Computed values

Task: estimate the DFT-PBE result for Sn2AsS (space group R-3m) (compare: mixture).
Answer: volume in PBE 24.50 Å³ per atom and formation energy in PBE -0.186 eV per atom

Task: estimate the DFT (r2SCAN) result for Al1 Ir1 Sc1 (space group No. 63).
Answer: net magnetic moment 0.00 μB/atom

Q: What does hybrid DFT (HSE06) give for Tl2GeAs2S6 (space group P-3)?
A: The calculated least direct gap is 1.51 eV.

Q: What does r2SCAN+D4 give for copper(I) sulfate (Cu₂SO₄) (space group No. 70)?
A: The density is 4.32 g/cm³ and the energy above competing phases is 83 meV/atom.
In experiments on it, the density is 3.605 g/cm³.

Task: estimate the DFT (r2SCAN) result for chalcopyrite copper aluminum ditelluride.
Answer: density 5.24 g/cm³, energy above competing phases -35 meV/atom and cohesive energy 3.43 eV/atom
Measurements on it find a density of 5.5 g/cm³ (chalcopyrite).

Task: estimate the r2SCAN+rVV10 result for Ac1 Au3 Ba2 Si3 (space group No. 187).
Answer: highest plasma frequency of any direction 4.73 eV and difference between the highest and the lowest plasma frequency 4.09 eV

Task: estimate the hybrid DFT (HSE06) result for orthorhombic Ca2Si (space group Pnma).
Answer: calculated least direct gap 0.73 eV, density 2.16 g/cm³ and energy above competing phases -37 meV/atom
When Ca2Si (Pnma) is measured, the band gap is 0.9 eV (298 K) and the density is 2.17 g/cm³ (PbCl2 type).

Q: What does DFT (r2SCAN) give for Pd4In2S (space group P4/mmm)?
A: The lowest plasma frequency of any direction is 3.43 eV, the highest plasma frequency of any direction is 4.15 eV, the root-mean-square Fermi velocity is 6.28 10⁵ m/s, the resistivity times mean free path is 21.2 10⁻¹⁶ Ω m², the resistivity times mean free path, along the best axis is 19.6 10⁻¹⁶ Ω m² and the resistivity times mean free path, along the worst axis is 25.4 10⁻¹⁶ Ω m².

Task: estimate the PBE, from the Fermi surface result for Pd1 Zr3 (space group No. 123).
Answer: mean plasma frequency 4.00 eV

Q: What does PBEsol, for the best-conducting or the mean polarisation give for Zr3CTe (space group Cmcm) (wavelength: 633, thickness: 10)?
A: The energy of the lowest plasmon for the best-conducting or the mean polarisation is 17.82 eV.

Q: What does DFT (r2SCAN) give for B2 S4 Sr1 (space group No. 97)?
A: The formation energy is -1.10 eV/atom.

Task: estimate the r2SCAN+rVV10 result for beryllium (Be) (space group No. 194).
Answer: volume 7.9 Å³/atom

Q: What does DFT (r2SCAN) give for Ni16 P6 Ru4 Ti3 (space group No. 107)?
A: The net magnetic moment is 0.00 μB/atom.

Task: estimate the phonons alone in PBEsol, at 300 K result for Ge2 La1 Rh2 (space group No. 139).
Answer: mean free path of electrons at 300 K 7.5 nm

Task: estimate the DD-r2SCANH with spin-orbit coupling result for Cl1 H2 O2 Tl3 (space group No. 12).
Answer: calculated band gap 2.18 eV

Task: estimate the DFT (r2SCAN) result for SrSb (space group P63/mmc).
Answer: net magnetic moment 0.00 μB/atom

Task: estimate the hybrid DFT (HSE06) result for thallium antimony sulfide (TlSbS₂) (space group No. 91).
Answer: volume 30.9 Å³/atom
In experiments on TlSbS2 (P-1), the volume is 26.66 Å³/atom (diffraction).

Q: What does DFT (r2SCAN) give for Bi1 Ga1 O3 (space group No. 26)?
A: The volume is 13.3 Å³/atom.

Task: estimate the DFT-PBEsol result for Sb2 Sr1 (space group No. 227) (wavelength: 532, thickness: 10).
Answer: chroma C* 15, share of sunlight that a flat surface absorbs 24 %, transmittance of daylight through a film 10 nm thick 37 %, width of the hyperbolic range of photon energy 0.00 eV and contrast of the reflectance between polarisations at 532 nm 0 points

Q: What does PBEsol, harmonic give for B2 Cs1 Nb1 O6 (space group No. 8) (element: Cs)?
A: The lowest optical phonon at Γ (negative if imaginary) by PBEsol is 48 cm⁻¹, the highest phonon at Γ without the LO shift by PBEsol is 1353 cm⁻¹, the lowest phonon among the waves that double the cell (negative if imaginary) by PBEsol is 12 cm⁻¹, the most imaginary phonon (negative, or 0 if there is none) by PBEsol is 0 cm⁻¹, the top of the phonon spectrum by PBEsol is 1497 cm⁻¹ and the mean phonon frequency by PBEsol is 495 cm⁻¹.

Task: estimate the r2SCAN, for the best-conducting or the mean polarisation result for Li3 Sn1 (space group No. 194) (remark: above a zero of ε1 at 2.06 eV that is too damped to count).
Answer: energy of the lowest plasmon for the best-conducting or the mean polarisation 11.67 eV

Task: estimate the DFT-PBE result for B4 Mn2 Mo1 (space group No. 71).
Answer: formation energy -0.46 eV/atom

Q: What does r2SCAN+rVV10, from the optical spectrum give for Cu2 K1 S2 (space group No. 84)?
A: The plasma energy of the free electrons is 2.01 eV.

Task: estimate the DFT (r2SCAN) result for Hf2 Li1 N3 (space group No. 63).
Answer: mean electron effective mass 0.30 m_e